CoNi₄ (C2/m, #12) | MACE-MPA-0 (machine-learned potential) | atomic volume 10.9 A^3/atom
MgHf₃N (R-3m, #166) | PBEsol | atomic volume 17.3 A^3/atom
Ir₆Zn₃Al₂Ga (Cmmm, #65) | SevenNet-0 (machine-learned potential) | atomic volume 14.1 A^3/atom
MnFeS3 (P21/m) | MACE-MPA-0 (machine-learned potential) | atomic volume 15.6 A^3/atom
ScCu₂Al₃ (P6/mmm, #191) | HSE06 | atomic volume 15.8 A^3/atom
tetrapalladium sulfide (Pd₄S) (P-42₁c, #114) | PBEsol | atomic volume 14.4 A^3/atom
Rb₂LiAlF₆ (P-3m1, #164) | SevenNet-l3i5 (machine-learned potential) | atomic volume 15.7 A^3/atom
VFe₃ (Fmmm, #69) | MACE-MPA-0 (machine-learned potential) | atomic volume 11.6 A^3/atom
Ta₄CoP (P4/mcc, #124) | SevenNet-l3i5 (machine-learned potential) | atomic volume 15.8 A^3/atom
FeCoPt₂ (Pmmm, #47) | EAM (force field) | atomic volume 12.8 A^3/atom
Sc2NbZn (P4/mmm) | r²SCAN+SOC | atomic volume 19.5 A^3/atom
InSn₃ (P-6m2, #187) | PET-MAD-S 1.6 (machine-learned potential) | atomic volume 26.8 A^3/atom
Ni2BiSbP2 (P21) | PET-OMat-S (machine-learned potential) | atomic volume 17.5 A^3/atom
Cs₂PbF₆ (P-3m1, #164) | r2SCAN | atomic volume 19.9 A^3/atom
alpha-TeO2 (P41212) | PBEsol | atomic volume 14.4 A^3/atom [measured: volume = 14.66 Å³/atom (diffraction)]
Ru₅PtAg₄Cu₄ (P-1, #2) | SevenNet-l3i5 (machine-learned potential) | atomic volume 14.9 A^3/atom